Calculations on Mn2RuGa (space group F-43m) with r2SCAN meta-GGA yield a ρ of 8.40 g/cm3, an energy relative to the most stable decomposition products of -33 meV atom⁻¹, an energy of cohesion of 4.19 eV per atom and an electronic density of states at the Fermi level N(E$_{F}$) of 0.34 per eV per atom.
Calculations on Ca$_{2}$VO$_{3}$ (space group C2/m) (start: HSE06) with G0W0 from HSE06 yield a G0W0 quasiparticle band gap with an HSE06 starting point of 4.11 eV, a G0W0/HSE06 lowest spin-allowed direct bandgap of 4.13 eV, an energy separation between spin-up and spin-down conduction band minima from one-shot GW on HSE06 of 0.00 eV and an energy separation between spin-up and spin-down valence band maxima from one-shot GW on HSE06 of 0.00 eV.
Calculations on Mg2CoH5 (space group I4mm) with r2SCAN meta-GGA yield a ρ of 2.93 g/cm3, an energy relative to the most stable decomposition products of 12 meV atom⁻¹ and an energy of cohesion of 2.76 eV per atom. As measured, Mg2CoH5 (P4/nmm) has a density of 2.82 g/cm³.
Calculations on Pb$_{7}$SnTe$_{8}$ (space group Fm-3m) with r²SCAN+rVV10 yield a cell volume per atom of 34 Å3/atom.
With G0W0 from r²SCAN, we obtain for Zn3Ta2O8 (space group C2/c) (start: r²SCAN) a lowest direct r2SCAN+G0W0 bandgap of 5.87 eV and an E$_{g}$,dir − E$_{g}$ (G0W0 on r2SCAN) of 0.05 eV. Experimentally, it has a band gap of 4.5 eV (powder, UV-Vis diffuse reflectance).
With the RPA on formation and cohesion (on r²SCAN's orbitals), we obtain for TaRuBe$_{4}$ (space group F-43m) an atomisation energy per atom within the random phase approximation (RPA) of 4.99 eV per atom and a RPA energy of formation ΔE$_{f}$ of -0.423 eV per atom.
With a fit to the RPA's screening (on r²SCAN's bands), we obtain for Ba2CdS3 (space group Pnma) a range-separation parameter μ of 1.25 Å⁻¹.
Calculations on Mn2Sn (space group P63/mmc) with r2SCAN meta-GGA yield a net magnetization of 0.0 μ_B/atom. Experimentally, it has a saturation moment per atom of 0.9 μB.
Calculations on AgZnInTe3 (space group Cm) with r²SCAN+rVV10 yield a compression modulus of 47 GPa.
With r²SCAN+U, we obtain for Fe5Cr(PO4)6 (space group R3) a net magnetization of 0.1 μ_B/atom.
With HSE06 hybrid DFT, we obtain for SbSiSe (space group C2/m) a theoretical smallest direct gap of 1.57 eV and a bandgap calculated with spin–orbit coupling (SOC) of 1.08 eV.
Calculations on Mg$_{3}$Ga$_{2}$Se$_{6}$ (space group R3) with a learned potential, Reuss's bound at 300 K, on a structure that the potential relaxed and DFT didn't yield a bulk modulus in the Reuss approximation at room temperature computed with a machine-learned force field of 37.1 GPa.
Calculations on Au$_{2}$I$_{3}$Br(012) surface (space group P-1) with r²SCAN+rVV10 yield a specific surface energy of 0.2 J/m2.
With r2SCAN meta-GGA, we obtain for Ni$_{4}$GeB (space group P-1) (ISPIN = 1) a formation energy per atom of -0.2 eV per atom.
With r2SCAN meta-GGA, we obtain for Fe$_{2}$Co$_{3}$Al(010) surface (space group Cmmm) a specific surface energy of 2.4 J/m2.
Calculations on CuMg$_{2}$GaS$_{4}$ (space group I-42m) with HSE06 hybrid DFT yield a theoretical E$_{g}$ of 3.0 eV.
With a test of r²SCAN's magnetic order (no splitting calculated), we obtain for SnV2O7 (space group Pa-3) (remark: not an altermagnet) a mean altermagnetic spin-splitting energy calculated with the HSE06 hybrid functional of 0.000 eV.
Calculations on Mn6FeZnN2 (space group P4/mmm) with r²SCAN, harmonic yield a softest optical mode frequency at the Γ point (r2SCAN, negative for an unstable mode) of 136 cm-1, an ω$_{max}$(Γ) (r2SCAN, no LO-TO splitting) of 697 cm-1, a minimum r2SCAN phonon frequency at cell-doubling zone-boundary points (negative if imaginary) of 72 cm-1, a max. imag. phonon freq. (r2SCAN, listed as negative, 0 if none) of 0 cm-1, a highest phonon frequency calculated with r2SCAN of 722 cm-1 and a mode-averaged phonon frequency ω$_{avg}$ from the r2SCAN meta-GGA of 267 cm-1.
Calculations on MgBeSi$_{2}$N$_{4}$ (space group I-4) with r2SCAN meta-GGA yield a cell volume per atom of 9 Å3/atom.
Calculations on OsBr2F2 (space group Cmmm) with r²SCAN+rVV10 yield a net magnetization of 0.0 μ_B/atom.
Calculations on Sc$_{5}$O$_{7}$(20-3) surface (space group C2/m) with r2SCAN meta-GGA yield a work function φ of 3.4 eV.
Calculations on K$_{4}$Hf$_{5}$O$_{12}$ (space group P-3m1) with r2SCAN meta-GGA yield a modulus of rigidity of 66 GPa and a Young's modulus of 171 GPa.
Calculations on ilmenite-type TiSnO$_{3}$ (space group R-3) with HSE06+D3 yield a theoretical smallest direct gap of 2.21 eV, a ρ of 4.88 g/cm3 and an energy relative to the most stable decomposition products of 44 meV atom⁻¹.
Calculations on ZrTaP(001) surface (space group Pnma) with r²SCAN+rVV10 yield a work function φ of 4.0 eV.